DFT results

With B3LYP, we obtain for Ga3Al8BiP12 [P1] a formation energy from the elements of -0.70 eV atom⁻¹.
Calculations on Tl2GeF6 [P-3m1] with r2SCAN yield a formation energy from the elements of -2.46 eV atom⁻¹.
With r2SCAN+rVV10, we obtain for MnP-type PtSi a formation energy from the elements of -0.69 eV atom⁻¹. As measured, PtSi (Pnma) has a formation enthalpy of -120 kJ/mol (298.15 K).
With r2SCAN, we obtain for Co2FeSi [Fm-3m] a formation energy from the elements of -0.42 eV atom⁻¹. In experiments on Co2FeSi (Fm-3m), the formation enthalpy is -0.398 eV/atom (powder, 298 K, high-temperature direct synthesis calorimetry).